| Compound | Symmetry | System | observed | Theory | Remark | Result |
|---|---|---|---|---|---|---|
| tetragonal TiNb2Ge | P4_2/mmc | - | - | r²SCAN | - | formation enthalpy -0.35 eV per atom |
| cubic Sc3BiN | Pm-3m | - | - | GGA-PBEsol | - | incompressibility 109 GPa |
| monoclinic Sr4CdSi | P2_1/m | - | - | r²SCAN | - | incompressibility 25 GPa |
| triclinic ReTcSe2S2 | P-1 | (012) surface | - | r2SCAN+rVV10 | - | E_surf 0.66 J/m² |
| monoclinic CaLaTiWO6 | Pc | - | - | r2SCAN+U | - | average volume per atom 12.3 A^3/atom |
| cubic rubidium auride | Fm-3m | - | - | r2SCANh | - | formation enthalpy -0.25 eV per atom |
| hexagonal CrTc2C2 | P6_3/mmc | (10-13) surface, without spin polarization | - | r²SCAN | - | E_surf 3.37 J/m² |
| tetragonal Nb3V5O20 | P4 | - | - | r²SCAN | - | average volume per atom 12.9 A^3/atom |
| Sc4MgAg3 | Pmmm | - | - | r²SCAN | - | formation enthalpy -0.20 eV per atom |
| V6CoGa | P-4m2 | - | - | r²SCAN | - | average volume per atom 12.8 A^3/atom |
| orthorhombic ScZr2C3 | Immm | - | - | r²SCAN | - | formation enthalpy -0.79 eV per atom |
| SrCaCoN2 | C2/m | - | - | HSE06 | - | calculated direct band gap 1.99 eV |
| Ir4Sb9As3 | R3 | - | - | r²SCAN | - | formation enthalpy -0.40 eV per atom |
| ThRu2P2 | Pnma | - | - | r²SCAN | - | average volume per atom 16.4 A^3/atom |
| tetragonal Sc4SbTe3 | I4/mmm | (001) surface | - | r2SCAN+rVV10 | - | E_surf 0.56 J/m² |
| orthorhombic gallium sesquiselenide | - | - | Ga2Se3 (phase not stated): formation enthalpy -406 kJ/mol, or -0.841 eV/atom (298 K, emf cell) | vdW-DF-cx | - | formation enthalpy -0.54 eV per atom |
| trigonal Fe2Co3Al | P-3m1 | transition: Curie | - | r2SCAN linear response, Monte Carlo | - | Curie point from linear-response theory 1903 K |
| orthorhombic K2SrBeI4Br2 | Cmc2_1 | - | - | HSE06 | - | calculated direct band gap 5.07 eV; bandgap calculated with spin–orbit coupling (SOC) 4.82 eV |
| orthorhombic Sn2MoS2 | Amm2 | - | - | r2SCAN, from the Fermi surface | - | mean plasma energy ħω_p 6.55 eV |
| NH6AsO4 | I-42d | - | - | HSE06 | - | calculated band gap Eg 6.33 eV |
| tetragonal TiMoRe2 | P4/mmm | - | - | r2SCAN, for the best-conducting or the mean polarisation | above a zero of ε1 at 0.78 eV that is too damped to count | energy of the first plasmon for the polarisation of highest conductivity or averaged over polarisations 15.45 eV |
| orthorhombic HgCd2ZnSb4 | I2_12_12_1 | - | - | r²SCAN | - | BTE-calculated LTC along the a axis at room temperature using r2SCAN 1.48 W/(m·K); lattice thermal cond. κ_latt ∥ b (T = 300 K, r2SCAN, Boltzmann eq.) 1.33 W/(m·K); lattice thermal conductivity along [001] at room temperature obtained by solving the BTE with r2SCAN force constants 1.15 W/(m·K); phonon mean free path at 50% cumulative lattice thermal conductivity at room temperature (BTE, r2SCAN) 50.7 nm; mean κ_lat at room temperature with no phonon–isotope scattering (r2SCAN phonon BTE) 1.32 W/(m·K); Γ_4ph/Γ_total of heat-carrying phonons at room temperature (r2SCAN, BTE) 14.1 % |
| cubic LiPdGa2 | Fm-3m | (221) surface | - | r²SCAN | perhaps lowered by a distortion | E_surf 0.84 J/m² |
| KBaPbTaO6 | F-43m | - | - | G₀W₀@r2SCAN, with spin-orbit coupling where it matters, at 300 K | - | n-type DOS effective mass md* at the G₀W₀ level 0.61 m₀ |
| monoclinic IrSiSe | P2_1/c | carriers: holes | - | HSE06 with spin-orbit coupling where it matters, at 300 K | - | valence-band DOS effective mass md* from HSE06 0.74 m₀ |
| V2C | Pbcn | - | volume 10.99 Å³/atom (diffraction) | r²SCAN | - | average volume per atom 10.8 A^3/atom |
| CdZnO2 | I-42d | - | - | r2SCAN+rVV10 | - | mass density 6.37 g cm⁻³; E_hull (compound itself excluded from the hull) 73 meV per atom; atomisation energy per atom 3.59 eV per atom |
| rhombohedral MgTaC2 | R-3m | - | - | r²SCAN | - | average volume per atom 11.6 A^3/atom |
| cubic BeIn6As4Se4 | F-43m | (111) surface | - | r2SCAN+rVV10 | may be polar | E_surf 0.90 J/m² |
| triclinic Gd4Sc4W3MoO24 | P1 | - | - | r²SCAN | the magnetic order is undecided | magnetic moment per atom 0.00 μB per atom |
| monoclinic barium metaniobate | Cm | - | - | r²SCAN | - | electronic dielectric constant 5.02; lowest zone-center optical phonon frequency 64 1/cm; max. Gamma-point phonon frequency (incl. LO/TO splitting) 993 1/cm; average polar-mode frequency ⟨ω⟩ 85 1/cm |
| tetragonal NaScSi | P4/nmm | - | - | r²SCAN | - | formation enthalpy -0.31 eV per atom |